First-principles data

hcp Al [P63/mmc], +1.5% shear strain between [1-100] and [11-20] by EAM (force field) (remark: without LO-TO splitting) -> highest-frequency Γ mode without LO–TO splitting 290 cm^-1
Mg2Pb4S5Se [P3m1] by PBE -> density 4.865 g/cm³, average distance from each atom to its closest neighbor 2.666 Å, unit-cell edge length a 4.260 Å, lattice parameter c 24.25 Å, mean distance between the lead site and the 4 closest atoms 2.875 Å
hcp Co [P63/mmc], at 10 GPa by LDA -> calculated VBM–CBM gap 0.00 eV; vs experiment: Co (P63/mmc) at ambient pressure: band gap = 0 eV (a metal, no gap)
inverse perovskite LiBaF3 by HSE06@PBE -> calculated direct band gap 8.797 eV; vs experiment: optical gap = 10.08 eV (single crystal, VUV absorption edge)
In2Ga2AsSb3 [Cm], +1.5% biaxial strain in the (001) plane by PBEsol -> strain energy per atom 3.346 meV atom⁻¹, avg. in-plane stress (+ = tension) 1.178 GPa
YSc2Al3N6 [C2/m] by PBEsol -> transverse sound velocity vt of the polycrystalline aggregate 5.601 km/s, ΘD (elastic) 843.9 K
MoWO6 [P4mm], +1.2% biaxial strain in the (110) plane by WC (remark: doubtful: the cells may differ in a second way, such as a distortion that only some of them made, so their differences needn't come from the stated change) -> CBM effective mass 0.44 m0
orthorhombic CsPbBr3 [Pnma], +1% uniaxial strain along [100] by r2SCAN -> CBM effective mass 0.72 m0
Mn2FeCo3Ni6 [Pmm2] by r2SCAN -> calculated VBM–CBM gap 0.00 eV
GeSnO4 [Cmmm] by LDA (remark: doubtful) -> average high-frequency dielectric constant 4.473, static refractive index n(0) averaged over directions 2.115
LiCu4BiO4 [C2] by MACE-MPA-0 (machine-learned potential) (remark: without LO-TO splitting) -> highest-frequency Γ mode without LO–TO splitting 577 cm^-1
VRuN [I-4m2] by AM05 -> density of electronic states g(E) within roughly 0.2 eV on either side of the Fermi level 0.822 states/eV per atom